Ga$_{2}$Al$_{2}$SbAs$_{3}$ [Fmm2], at 1 GPa by PBEsol → volume 23.9 Å³/atom
manganese tungsten fluoride MnWF$_{6}$ [R$\bar{3}$], +0.8% biaxial strain in the (0001) plane by PET-OMat-S (machine-learned potential) → volume 16.8 Å³/atom
Li$_{6}$CS [P$\bar{6}$m2] by r2SCAN (remark: doubtful) → volume 12.1 Å³/atom
In2Ga2SSe3 [P3m1], +1% biaxial strain in the (0001) plane by PBE+D3(BJ) → volume 26.3 Å³/atom
strontium hafnium titanium oxide Sr$_{3}$HfTiO$_{7}$ [I4mm], +0.75% uniaxial strain along [001] by MACE-MPA-0 (machine-learned potential) → volume 14.2 Å³/atom
NiAs-type manganese monoselenide, +1% biaxial strain in the (0001) plane by SevenNet-l3i5 (machine-learned potential) → volume 19.4 Å³/atom [experiment: unstrained MnSe (P63mc): volume = 24.70 Å³/atom (diffraction)]
yttrium nickel boride Y$_{3}$Ni$_{13}$B$_{2}$ [P6/mmm] by PBEsol → volume 12.3 Å³/atom
Ga$_{3}$As$_{2}$Sb [Cm] by LDA → volume 24.3 Å³/atom
Ru-Fe compound RuFe [Cmmm], at 16 GPa by PET-OMat-S (machine-learned potential) → volume 12.2 Å³/atom
Al$_{3}$P$_{2}$As [P3m1] by GFN1-xTB (tight binding) → volume 21.5 Å³/atom
HfZrSe$_{3}$Te [P3m1] by r2SCAN+D3(BJ) → volume 26.6 Å³/atom
potassium scandium lead oxide KScPb$_{2}$O$_{6}$ [Amm2], at 12 GPa by PW91 → volume 14.4 Å³/atom
PbSiGe$_{2}$ [Pmm2] by RPBE → volume 28.0 Å³/atom
zinc(II) sulfate (ZnSO$_{4}$) [F$\bar{4}$3m] by SevenNet-l3i5 (machine-learned potential) → volume 20.1 Å³/atom [experiment: ZnSO4 (Pnma): volume = 11.48 Å³/atom (diffraction)]
MoSeTe [P$\bar{6}$m2], +1.5% uniaxial strain along [1-100] by PBE+D3(BJ) → volume 21.9 Å³/atom
iron cobalt boride Fe$_{3}$CoB$_{4}$ [Pm], -1% uniaxial strain along [001] by PET-OMat-S (machine-learned potential) → volume 7.9 Å³/atom